## WMoS4 [P-6m2], at 0.5 GPa
SevenNet-0+D3(BJ) (machine-learned potential) results
remark: without LO-TO splitting
highest optical phonon frequency at Γ: 424 cm-1

## graphite (C) [P63/mmc], +0.5% biaxial strain in the (0001) plane
r²SCAN+rVV10 results
remark: without LO-TO splitting
highest optical phonon frequency at Γ: 1575 cm-1
lab value: unstrained C (hexagonal graphite, P63/mmc): highest zone-centre phonon = 1588 cm⁻¹ (298 K, E1u mode, infrared-active, infrared reflectance)

## AuBaFTe [P4/nmm]
PBE+D3(BJ) results
remark: without LO-TO splitting
highest optical phonon frequency at Γ: 233 cm-1

## lanthanum hexaboride [Pm-3m], under 8 GPa
PBEsol results
remark: without LO-TO splitting
highest optical phonon frequency at Γ: 1368 cm-1
lab value: LaB6 (Pm-3m) at ambient pressure: highest zone-centre phonon = 1258 cm⁻¹ (single crystal, A1g mode, highest of the Raman-active modes, Raman scattering)

## La2CoTiO6 [P4/mmm]
CHGNet 0.3.0 (machine-learned potential) results
remark: without LO-TO splitting
highest optical phonon frequency at Γ: 610 cm-1

## AgMn [Pm-3m]
PBEsol results
remark: not the ground state; without LO-TO splitting
highest optical phonon frequency at Γ: 193 cm-1

## Al3As2P [Imm2]
LDA results
remark: without LO-TO splitting
highest optical phonon frequency at Γ: 422 cm-1

## Bi2GeSe2Te2 [Imm2]
MACE-MPA-0 (machine-learned potential) results
remark: without LO-TO splitting
highest optical phonon frequency at Γ: 177 cm-1

## ordered Cs0.5Li0.5Ta0.5Nb0.5O3 [R3m]
PBEsol results
remark: without LO-TO splitting
highest optical phonon frequency at Γ: 866 cm-1

## InCuTa2O6 [R32]
MACE-MPA-0 (machine-learned potential) results
remark: without LO-TO splitting
highest optical phonon frequency at Γ: 811 cm-1

## HfWGeSiO8 [P-1]
PET-MAD-S 1.6 (machine-learned potential) results
remark: without LO-TO splitting
highest optical phonon frequency at Γ: 849 cm-1

## O3Te3W2 [Cmm2]
PET-MAD-S 1.6 (machine-learned potential) results
remark: doubtful: it relaxed to a cell whose proportions differ from the given one's by over 8%; without LO-TO splitting
highest optical phonon frequency at Γ: 1001 cm-1

## BClHfN2 [I-4m2]
PBEsol results
remark: without LO-TO splitting
highest optical phonon frequency at Γ: 1648 cm-1

## ordered Mg2Si0.5Ge0.5 [P4/mmm], under uniaxial strain of -1.5% in the [100] direction
PET-MAD-S 1.6+D3(BJ) (machine-learned potential) results
remark: without LO-TO splitting
highest optical phonon frequency at Γ: 346 cm-1

## Fe3GaC [Pm-3m]
MACE-MPA-0 (machine-learned potential) results
remark: without LO-TO splitting
highest optical phonon frequency at Γ: 590 cm-1

## MoN2Ti [P-3m1], under 10 GPa
PBEsol results
remark: without LO-TO splitting
highest optical phonon frequency at Γ: 655 cm-1

## Fe2Mn3Ni5 [P4/mmm]
MEAM (force field) results
remark: without LO-TO splitting
highest optical phonon frequency at Γ: 300 cm-1

## ordered Hf0.5Zr0.5C [R-3m], (0001) plane strained biaxially by +2%
PBEsol results
remark: without LO-TO splitting
highest optical phonon frequency at Γ: 660 cm-1

## B2 HfRu [Pm-3m], -2% biaxial strain in the (110) plane
PBEsol results
remark: without LO-TO splitting
highest optical phonon frequency at Γ: 190 cm-1

## AuSn2 [Fm-3m]
PBEsol results
remark: without LO-TO splitting
highest optical phonon frequency at Γ: 117 cm-1

## thallium calcium chloride [Pm-3m], in the CsCaCl3 lattice
PBE results
remark: without LO-TO splitting
highest optical phonon frequency at Γ: 237 cm-1

## Ti3AlN [Pm-3m], +1.5% uniaxial strain along [110]
PBE results
remark: without LO-TO splitting
highest optical phonon frequency at Γ: 639 cm-1

## ordered Sn0.25Ge0.375Si0.375 [Cm]
MACE-MPA-0 (machine-learned potential) results
remark: without LO-TO splitting
highest optical phonon frequency at Γ: 384 cm-1

## lithium aluminum disulfide [P3m1], (0001) plane strained biaxially by -1.5%
PBEsol results
remark: without LO-TO splitting
highest optical phonon frequency at Γ: 571 cm-1

## ordered In0.5Ga0.5P0.5Sb0.5 [Pmm2]
PBEsol results
remark: without LO-TO splitting
highest optical phonon frequency at Γ: 299 cm-1

## fluorite-type strontium chloride, sheared by +1.5% between the [110] and [001] axes
PBE results
remark: without LO-TO splitting
highest optical phonon frequency at Γ: 173 cm-1

## willemite-II silicon nitride, (001) plane strained biaxially by -0.5%
PBEsol results
remark: without LO-TO splitting
highest optical phonon frequency at Γ: 926 cm-1
lab value: unstrained Si3N4 (P63/m): highest zone-centre phonon = 1047 cm⁻¹ (Raman)

## ordered HgSe0.8Te0.2 [I-4m2]
PET-OMAD-S (machine-learned potential) results
remark: without LO-TO splitting
highest optical phonon frequency at Γ: 162 cm-1

## In3Na5O4 [P2]
SevenNet-l3i5 (machine-learned potential) results
remark: without LO-TO splitting
highest optical phonon frequency at Γ: 558 cm-1

## AuO2 [Fd-3m]
PET-OMat-S (machine-learned potential) results
remark: without LO-TO splitting
highest optical phonon frequency at Γ: 467 cm-1

## O3-type NaCrS2 [R-3m]
PBEsol results
remark: without LO-TO splitting
highest optical phonon frequency at Γ: 322 cm-1

## Ga4NP3 [P-4m2], sheared by +4.5% between the [100] and [001] axes
PET-OMAD-S (machine-learned potential) results
remark: without LO-TO splitting
highest optical phonon frequency at Γ: 473 cm-1